DFT results

In experiments on unstrained LiIO3 (P63), the volume is 13.44 Å³/atom (diffraction). Calculations on LiIO3 (P63) (-2% biaxial strain in the (0001) plane) with PBE yield a volume per atom of 13.4 Å³ per atom.
With LDA, we obtain for hexagonal Ti2P4S (P-6m2) a density of electronic states g(E) within roughly 0.2 eV on either side of the Fermi level of 0.677 states/eV per atom.
In experiments on Ni (Fm-3m), the saturation moment per atom is 0.606 μB (extrapolated to 0 K). With PBEsol+SOC, we obtain for Ni (Fm-3m) a magnetic moment of 0.62 μB per atom.
With PET-MAD-S 1.6+D3(BJ) (machine-learned potential), we obtain for W2MoS6 (P3m1) (remark: without LO-TO splitting) a highest-frequency Γ mode without LO–TO splitting of 443 cm^-1.
With PBEsol, we obtain for monoclinic Fe5Mn5B4Si2 (Cm) a length of lattice vector a of 7.762 Å, a b lattice parameter of 10.12 Å, a lattice constant c of 5.488 Å, a density ρ of 7.114 g/cm³, an average nearest-neighbor distance ⟨d_NN⟩ of 2.090 Å and a cell angle beta (conventional cell) of 135.0 degrees.
With PET-MAD-S 1.6 (machine-learned potential), we obtain for tetragonal Ga2NP (P-4m2) a volume per atom of 15.5 Å³ per atom.
Calculations on ZnCr2O4 (I41/amd) with revPBE yield a largest local magnetic moment (spin contribution) of 2.376 Bohr magnetons.
With PBEsol, we obtain for rhombohedral PbYbS2 (R-3m) a volume per atom of 23.7 Å³ per atom.
Calculations on monoclinic Ti3ZrSi4 (Pm) (biaxial ε_∥ = -1.2%, (100) plane) with PBE yield a volume per atom of 15.4 Å³ per atom.
With PET-MAD-S 1.6 (machine-learned potential), we obtain for rhombohedral Sn3MoS8 (R-3m) a volume per atom of 23.6 Å³ per atom.
With r²SCAN+D3(BJ)+SOC, we obtain for TiMoN2 (P-6m2) a density of electronic states g(E) within roughly 0.2 eV on either side of the Fermi level of 0.550 states/eV per atom and an avg. Fermi velocity v_F of 2.471 10⁵ m/s.
Calculations on rhombohedral Hg2SeTe (R3m) with MACE-MPA-0 (machine-learned potential) yield a volume per atom of 34.1 Å³ per atom.
With PBE, we obtain for tetragonal TiSnSr2O6 (I4/m) a volume per atom of 13.2 Å³ per atom.
With PBE, we obtain for a 2D slab of GaInSe3 (uniaxial strain ε_yy = -2%, y in-plane and ⊥ shortest lattice vector) (remark: doubtful) a valence band maximum below the vacuum level of 6.12 eV.
With PET-OMAD-S (machine-learned potential), we obtain for WMoAl10 (P312) (+2.25% shear strain between [11-20] and [1-100]) a strain energy of 2.071 meV/atom and a τ of 1.998 GPa.
Calculations on orthorhombic BiBa4As (Cmcm) with PBE yield an E_f of -0.80 eV/atom.